Calculated properties

formula; space group; system; theory; remark; result; experiment
ordered ZrSe0.5Te1.5; P-3m1; -; LDA; -; density of states within about 0.4 eV of the Fermi level 0.505 states/eV per atom; -
MoWV2S8; Pmm2; +1.6% biaxial strain in the (010) plane; LDA; -; density of states within about 0.4 eV of the Fermi level 0.457 states/eV per atom; -
CuSe; Cmcm; +2.25% uniaxial strain along [001]; PBE+D3(BJ); -; density of states within about 0.4 eV of the Fermi level 0.342 states/eV per atom; -
Pt3Ta5Si8; Pm; -; r²SCAN+rVV10; -; density of states within about 0.4 eV of the Fermi level 0.357 states/eV per atom; -
C14 Mn2Nb; -; -; PW91; -; "density of states within about 0.4 eV of the Fermi level 1.508 states/eV per atom; largest spin moment on one atom 0.001 μB"; -
Hf2TaC2Si; P3m1; on the lattice of TaTi2C2Si; PBEsol; -; density of states within about 0.4 eV of the Fermi level 0.278 states/eV per atom; -
Fe3C; Pnma; -; revPBE; -; "density of states within about 0.4 eV of the Fermi level 0.795 states/eV per atom; spin polarisation near the Fermi level -16.09 %; largest spin moment on one atom 1.988 μB"; -
RuGe2; Cmce; +2% biaxial strain in the (001) plane, other dimensions held; PBEsol; -; "density of states within about 0.4 eV of the Fermi level 0.622 states/eV per atom; energy relative to the unstrained cell 12.56 meV/atom; mean in-plane stress, positive in tension 6.129 GPa"; -
FeCo2B; Pnma; -; PBEsol; -; "density of states within about 0.4 eV of the Fermi level 0.954 states/eV per atom; spin polarisation near the Fermi level -50.56 %; largest spin moment on one atom 2.265 μB"; -
ordered W0.125Mo0.875N; Cm; at 6 GPa; r2SCAN; -; density of states within about 0.4 eV of the Fermi level 0.375 states/eV per atom; -
ordered Hf0.4Zr0.6Se2; I4/mmm; -; PBE; doubtful; density of states within about 0.4 eV of the Fermi level 0.408 states/eV per atom; -
hP12-WB2; P63/mmc; -2.4% biaxial strain in the (10-10) plane; PBEsol; -; density of states within about 0.4 eV of the Fermi level 0.252 states/eV per atom; -
Ge5C; P-62m; -; PBEsol; -; density of states within about 0.4 eV of the Fermi level 0.085 states/eV per atom; -
NbZrO4; Pmn21; -; PBEsol; -; density of states within about 0.4 eV of the Fermi level 0.391 states/eV per atom; -
MoTiN2; Pmma; -; PBEsol; -; "density of states within about 0.4 eV of the Fermi level 0.356 states/eV per atom; energy relative to the Cc order 2.401 meV/atom"; -
Mo3TiSe4Te4; P3m1; +2% biaxial strain in the (0001) plane, other dimensions held; PBE+D3(BJ); -; "density of states within about 0.4 eV of the Fermi level 0.318 states/eV per atom; energy relative to the unstrained cell 8.402 meV/atom; mean in-plane stress, positive in tension 3.084 GPa"; -
FeGe2; Fmmm; +2% biaxial strain in the (110) plane, other dimensions held; PBEsol; doubtful: the run may have ended in a false, metastable or unconverged electronic or spin state; "density of states within about 0.4 eV of the Fermi level 0.503 states/eV per atom; largest spin moment on one atom 1.350 μB"; unstrained FeGe2 (I4/mcm): ordered moment = 1.2 μB (for Fe)
Zr5HfN6; C2/m; +2% biaxial strain in the (100) plane, other dimensions held; PBE; -; density of states within about 0.4 eV of the Fermi level 0.315 states/eV per atom; -
In2PI; P3m1; +1.6% biaxial strain in the (0001) plane, other dimensions held; PBE+D3(BJ); -; "density of states within about 0.4 eV of the Fermi level 0.216 states/eV per atom; energy relative to the unstrained cell 3.454 meV/atom; mean in-plane stress, positive in tension 1.216 GPa"; -
ordered Mg0.5Hg0.5O5; C2/m; -; PBEsol; -; density of states within about 0.4 eV of the Fermi level 0.322 states/eV per atom; -
ZrV3O8; C2/m; -; PBE; -; "density of states within about 0.4 eV of the Fermi level 0.520 states/eV per atom; spin polarisation near the Fermi level 92.25 %; largest spin moment on one atom 0.935 μB"; -
MnCoLi6N4; I222; -; r²SCAN+rVV10; doubtful; density of states within about 0.4 eV of the Fermi level 0.400 states/eV per atom; -
Al2CoRu; P4/mmm; P4/mmm order with 33% unlike pairs; PBE; -; density of states within about 0.4 eV of the Fermi level 0.554 states/eV per atom; -
V5B2Si; I4/mcm; -1.2% uniaxial strain along [100]; optB88-vdW; -; density of states within about 0.4 eV of the Fermi level 0.492 states/eV per atom; -
Ti6HfC7; R-3m; -1.5% biaxial strain in the (0001) plane; PBE; -; "density of states within about 0.4 eV of the Fermi level 0.164 states/eV per atom; energy relative to the unstrained cell 8.268 meV/atom; mean in-plane stress, positive in tension -8.405 GPa"; -
Nb8C3N5; Pmmm; +1.5% biaxial strain in the (001) plane; PBE; -; "density of states within about 0.4 eV of the Fermi level 0.432 states/eV per atom; mean in-plane stress, positive in tension 6.837 GPa"; -
W3VS7Se; P3m1; -; PBEsol; -; "density of states within about 0.4 eV of the Fermi level 0.169 states/eV per atom; spin polarisation near the Fermi level -17.39 %; largest spin moment on one atom 0.791 μB"; -
Mo2WNbSe8; Imm2; -; optB88-vdW; -; density of states within about 0.4 eV of the Fermi level 0.266 states/eV per atom; -
WMoO4; P21/c; -; PBE; doubtful; density of states within about 0.4 eV of the Fermi level 0.351 states/eV per atom; -
ReWO6; P4/mmm; started as Pmm2; PBEsol; -; "density of states within about 0.4 eV of the Fermi level 0.166 states/eV per atom; energy relative to the P4/mmm structure 0.00 meV/atom"; -
NbTaCN; P-6; +1.5% biaxial strain in the (11-20) plane, other dimensions held; PBE; -; "density of states within about 0.4 eV of the Fermi level 0.364 states/eV per atom; energy relative to the unstrained cell 10.01 meV/atom; mean in-plane stress, positive in tension 9.143 GPa"; -
WHfO4; P2/c; -; LDA; doubtful: the average over energy may be far from the value at the Fermi level itself, and can even change the other way; density of states within about 0.4 eV of the Fermi level 0.257 states/eV per atom; -